DFT results

formula  symmetry  case  functional  volume per atom [Å^3/atom]  measured
Al₄PNSb₂  I-42m  -  MACE-MPA-0 (machine-learned potential)  21.2  -
anatase-type SnO2  I41/amd  -  rSCAN  13.5  SnO2 (P42/mnm): volume 11.92 Å³/atom (diffraction)
Ti₅Zn₃  Cmmm  -  PET-OMAD-S (machine-learned potential)  15.2  -
Ge₂Si₅C₅Sn₂  R3m  -  GGA-PBEsol  14.5  -
Ga₂AlNAs₂  P-3m1  -  OFR2  15.3  -
beta-silicon nitride  -  -1.6% uniaxial strain along [0001]  r2SCAN+rVV10  10.3  unstrained Si3N4 (P63/m): volume 10.39 Å³/atom (200 K, diffraction)
La₃Cu₃Sb₄  I-43d  -0.75% biaxial strain in the (110) plane  PET-OMat-S (machine-learned potential)  23.9  -
silicon ditelluride  Pa-3  -  rVV10  29.7  -